tetragonal ditantalum nitride (P4₂/mnm, tetragonal), (301) surface plane / r²SCAN / work function 3.87 eV
tetragonal YZrSn (P4/nmm, tetragonal) / r2SCAN+rVV10 / net magnetic moment 0.00 μB/atom
HfTe2 (P-3m1) / optB86b-vdW / formation energy -0.82 eV/atom
Ca2MgZn2 (Immm) / r²SCAN / shear modulus 18 GPa / Young's modulus 46 GPa
face-centered cubic cobalt / r²SCAN / spin polarisation of the current, negative for the minority spin 36 % / lowest plasma frequency of any direction 7.99 eV / highest plasma frequency of any direction 7.99 eV / resistivity times mean free path 5.8 10⁻¹⁶ Ω m² / resistivity times mean free path, along the best axis 5.8 10⁻¹⁶ Ω m² / resistivity times mean free path, along the worst axis 5.8 10⁻¹⁶ Ω m²; vs measured: Co (P63/mmc): product of resistivity and mean free path = 12.2 10⁻¹⁶ Ω m² (film, by Fuchs' model, Fuchs-Sondheimer fit of resistivity against thickness)
trigonal CaMg₇Zn₄O₁₂ (P3m1, trigonal), (022̄1) surface plane / r²SCAN / surface energy 1.33 J/m2
triclinic HgZn₁₅Ga₈O₁₆N₈ (P1, triclinic) / B3LYP / net magnetic moment 0.00 μB/atom
triclinic Hg₇Cd₈MoSe₈S₈ (P1, triclinic) / r2SCAN+rVV10 / largest atomic moment 2.00 μB / magnetisation 0.00 T / size of the spin polarisation at Fermi level 0.00 % / lead of parallel spins over the best other order -19 meV per magnetic atom
Y7SbS5 (Cmcm) / r2SCAN+rVV10 / density 5.07 g/cm³ / energy above competing phases 5 meV/atom / cohesive energy 5.74 eV/atom / states at Fermi level 0.56 per eV per atom
La3InBr3 (Pm-3m) / r2SCAN+rVV10 / elongation of the equilibrium shape 1 / flatness of the equilibrium shape 1 / mean surface energy of the equilibrium shape 0.556 J/m² / formation energy of a 5 nm particle -1.364 eV per atom
α-quartz silica / a fit to the RPA's screening (on r2SCAN's bands) / inverse range of the screening 1.40 Å⁻¹
Nd2Zr2O7 (Fd-3m) / HSE06 (remark: 4f levels left out) / calculated band gap 5.13 eV
orthorhombic CuCd₆ (Cmcm, orthorhombic) / r²SCAN / bulk modulus 66 GPa
Sr2CuO3 (Immm) / r2SCAN+U / net magnetic moment 0.00 μB/atom
monoclinic V₉Fe₃Ga₄ (Pm, monoclinic), isolated Ti impurity / r²SCAN / heat of solution of Ti -0.39 eV / heat of solution of Ti at saturation 0.36 eV / change of volume by one atom of Ti 3.2 Å³
monoclinic iron(II) oxide (C2/c, monoclinic) / r2SCAN+U+rVV10 / net magnetic moment 0.00 μB/atom
HoCrO4Cl (C2/m) / HSE06 (remark: 4f levels left out) / calculated band gap 2.40 eV
hexagonal Ti₄GaAlN₂ (P6̄m2, hexagonal), (101̄0) surface plane / RPBE / adsorption energy of OH by RPBE -1.49 eV / adsorption energy of Cl by RPBE -1.83 eV / adsorption energy of Cl less that of OH by RPBE -0.339 eV
rhombohedral Al₃O₃(PO₄) (R3m, rhombohedral) / HSE06 / calculated band gap 7.42 eV
triclinic lithium ditungstate (P1̄, triclinic), (001) surface plane / r²SCAN / adsorption energy of whole H2 in r2SCAN -0.11 eV
Ca2Y3Te6 (C2/m) / r2SCAN+rVV10 / density 5.17 g/cm³ / energy above competing phases 4 meV/atom / cohesive energy 4.72 eV/atom / states at Fermi level 0.27 per eV per atom
monoclinic W₁₇O₄₇ (P2/m, monoclinic) / r2SCAN+U+rVV10 / density 7.47 g/cm³ / energy above competing phases -2 meV/atom / states at Fermi level 0.07 per eV per atom
beta-strontium orthosilicate / r²SCAN / volume 14.0 Å³/atom
triclinic Gd₇LuNi₈O₁₆ (P1̄, triclinic) / HSE06 / calculated band gap 2.65 eV
monoclinic Li₁₆NiFe₈B₇O₃₂ (C2, monoclinic) / HSE06 (remark: the magnetic order is undecided) / net magnetic moment 0.05 μB/atom
MgVO2 (R-3m) / r2SCAN+U / largest atomic moment 2.18 μB / magnetisation 0.00 T / lead of parallel spins over the best other order -257 meV per magnetic atom
hexagonal HoMgCd (P6̄2m, hexagonal), (0001) surface plane / r²SCAN / surface energy 1.12 J/m2
Ti2SiC (P63/mmc), interstitial F / r²SCAN (remark: sensitive to the k-mesh) / binding energy of one added F atom 2.21 eV
NaCl-type magnesium selenide / a fit to the RPA's screening (on r2SCAN's bands) / inverse range of the screening 1.22 Å⁻¹
rhombohedral SbSiTe₃ (R3̄, rhombohedral) / HSE06 / calculated band gap 0.96 eV; vs measured: band gap = 0.6 eV (powder, optical absorption edge)
TaMo6 (I4/mmm) / r²SCAN / elongation of the equilibrium shape 1.02 / flatness of the equilibrium shape 1 / share of the equilibrium shape on its main form of face 31 % / mean surface energy of the equilibrium shape 3.15 J/m² / formation energy of a 5 nm particle 0.306 eV per atom / sphericity of the equilibrium shape 0.97
tetragonal Al₂SbAs (I4̄2d, tetragonal) / HSE06+D3 / calculated band gap 1.77 eV